## rhombohedral InCa₂IO₆ in R3
HSE06 results
volume: 15.5 Å3/atom

## trigonal Pb₃Zn₃Se₅Te in P3m1
PBEsol results
volume: 29.7 Å3/atom

## MnTe in Cmc21, +0.8% uniaxial strain along [100]
r2SCAN results
volume: 31.6 Å3/atom
measured: unstrained MnTe (P63/mmc): volume = 25.08 Å³/atom (diffraction)

## cubic CuNi₄Sc in F4̄3m
HISS results
volume: 12.2 Å3/atom

## hexagonal CuPdSr₂P₂ in P6̄m2
PBEsol results
volume: 20.8 Å3/atom

## orthorhombic ordered Mg₀.₇₅Zn₀.₂₅O in Pmmm, uniaxial strain ∥ [010]: -2%
LDA results
volume: 9.0 Å3/atom

## tetragonal Na₂TeO₄ in I4̄2m
r2SCAN results
volume: 18.9 Å3/atom
measured: Na2TeO4 (Pbcn): volume = 13.22 Å³/atom (diffraction)

## tetragonal Na₂RbBN₂ in I4/mmm
LDA results
volume: 14.9 Å3/atom

## trigonal ordered Mg₀.₅Zn₀.₅O in P3̄m1, uniaxial strain ∥ [0001]: +1%
rigid-ion Morse (force field) results
volume: 9.3 Å3/atom

## orthorhombic Al₃GaN₃P in Amm2
LAK results
volume: 13.0 Å3/atom

## calcite-type ScBO3 in R-3c
PET-MAD-S 1.6 (machine-learned potential) results
volume: 10.0 Å3/atom
measured: volume = 9.93 Å³/atom (diffraction)

## TiIrCuAl in F-43m
r2SCAN+rVV10 results
volume: 13.8 Å3/atom

## cubic Cs2NaAlF6 in Fm-3m, -1% biaxial strain in the (001) plane
LDA results
volume: 14.7 Å3/atom
measured: unstrained Cs2NaAlF6 (R-3m): volume = 16.42 Å³/atom (diffraction)

## tetragonal Ga₂InZr in I4̄m2
MS1 results
volume: 18.7 Å3/atom

## rhombohedral CuNi₂PdSc₄ in R3̄m
MACE-MPA-0 (machine-learned potential) results
volume: 16.9 Å3/atom

## Ag3PdNi in P2/m, at 16 GPa
HSE06 results
remark: doubtful
volume: 14.4 Å3/atom

## monoclinic Cd₂SbAsBr₂ in Pm
rVV10 results
volume: 30.3 Å3/atom

## orthorhombic CaSrBaF₆ in Imm2
PBEsol results
volume: 16.1 Å3/atom

## chalcopyrite SnZnN₂
PET-MAD-S 1.6 (machine-learned potential) results
volume: 13.5 Å3/atom

## rhombohedral HfPbO₃ in R3m
r2SCAN results
volume: 14.2 Å3/atom
measured: HfPbO3 (Pbam): volume = 14.12 Å³/atom (diffraction)

## trigonal SnCoCuAu in P3m1, at p = 15 GPa
PBEsol results
volume: 15.1 Å3/atom

## Ga3In2As4Sb in Imm2
r2SCAN results
volume: 26.2 Å3/atom

## tetragonal AuNiTi₂ in P4mm
r2SCAN results
volume: 15.1 Å3/atom

## hexagonal OsTiP in P6̄2m
PBEsol results
volume: 13.6 Å3/atom

## rhombohedral Sn₂Ge₂SSe₃ in R3m, uniaxial strain ∥ [112̄0]: +0.75%
MACE-MPA-0 (machine-learned potential) results
remark: doubtful: it relaxed to a cell whose proportions differ from the given one's by over 8%
volume: 25.1 Å3/atom

## trigonal CuAu₂Pt₃ in P3̄m1
HSEsol results
volume: 15.0 Å3/atom

## trigonal SnHfTe₄ in P3m1
vdW-DF3-opt1 results
volume: 31.1 Å3/atom

## Si5C2Ge3 in R3m, at 6 GPa
GFN1-xTB (tight binding) results
volume: 17.0 Å3/atom

## V3Ni2 in I4/mmm, +2% uniaxial strain along [001]
PBEsol results
volume: 11.8 Å3/atom

## tetragonal ordered Ga₀.₂Sc₀.₈N in I4̄
r2SCAN results
volume: 13.8 Å3/atom

## rhombohedral ScCsSeTe in R3m
PET-MAD-S 1.6 (machine-learned potential) results
volume: 32.6 Å3/atom

## L12 Ir₃Ti in Pm3̄m, at p = 5 GPa
HSE06 results
volume: 13.9 Å3/atom
measured: Ir3Ti (Pm-3m) at ambient pressure: volume = 14.36 Å³/atom (diffraction)